Computed values

crystal, space group, system, theory, remark, enthalpy of formation [eV per atom], experiment
antiperovskite La3InO, -, -, BEEF-vdW, -, -1.45, -
CoW, Pm-3m, -, DFT-LDA, not the ground state; doubtful, 0.29, -
Li2O (dilithium oxide), P42/mnm, -, GGA-PBEsol, -, -1.83, Li2O (Fm-3m): formation enthalpy -596 kJ/mol (298 K)
V6NiGe, Pm-3, -, r²SCAN, doubtful: it includes the strain energy of another functional's geometry, -0.23, -
Pt2Co3Si4, P3m1, -, AM05, doubtful: it includes the strain energy of another functional's geometry, -0.37, -
ordered GeHgS1.5Te0.5, Cm, -, PET-MAD-S 1.6 (machine-learned potential), -, -0.15, -
Cu8Ga, I4/mmm, -, PET-OMat-S (machine-learned potential), -, -0.05, -
NbRu3O8, C2/m, -, GGA-PBEsol, -, -1.52, -
TiGe3, Cmcm, -, GGA-PBEsol, -, -0.30, -
YPd4Cu2Al, R-3m, -, r²SCAN, -, -0.61, -
NiHf, P31m, -, mBEEF, -, -0.45, NiHf (Cmcm): formation enthalpy -96.7 kJ/mol (by direct synthesis calorimetry)
A15 Mo3Pt, -, -, DFT-LDA, -, -0.14, -
ordered Mg0.5Zn0.5ZrPt2, R3m, R3m atomic arrangement with 25% mixed pairs, r²SCAN, -, -0.91, -
Cd4La3GdPd8, R-3m, -, GGA-PBEsol, -, -0.64, -
ScGaGe, Cmcm, -, PET-OMat-S (machine-learned potential), -, -0.52, -
Ti2Mo2C3, R-3m, -, r²SCAN, -, -0.41, -
NbWRuCu5, Pmm2, -, TPSS, doubtful: it includes the strain energy of another functional's geometry, 0.31, -
Ni3In2Bi, P63/mmc, -, DFT-LDA, doubtful: it includes the strain energy of another functional's geometry, -0.12, -
NbZn2Ge, P4/mmm, -, GGA-PBEsol, -, -0.14, -
BaMoAsO6, P-31m, -, r²SCAN, -, -2.16, -
Zr2CrAg, P4/mmm, -, N12, -, 0.03, -
Sr4CoAg3, R-3m, -, DFT-LDA, not the ground state, 0.08, -
LaFe2CoC, P4/mmm, -, r²SCAN, -, 0.29, -
ZrNbHg6, Amm2, -, GGA-PBEsol, -, -0.04, -
ZnPbTi4N2, P-6m2, -, r²SCAN+rVV10, -, -1.11, -
Ni3Al5, C2/m, -, r²SCAN, -, -0.44, -
Sn6Se5Te, P-3m1, -, r²SCAN, -, -0.38, -
Ir3CuAl4, P2/m, -, GGA-PBEsol, -, -0.67, -
Sr2Fe4GeP3, Amm2, -, PET-OMat-S (machine-learned potential), -, -0.69, -
Be2Hg3SSe4, I-4m2, -, optPBE-vdW, -, -0.37, -
Cd5Hg2Te7, R3m, -, DFT-LDA, doubtful: it includes the strain energy of another functional's geometry, -0.28, -
Ag2UF8, I4/mmm, -, HSE, -, -2.60, -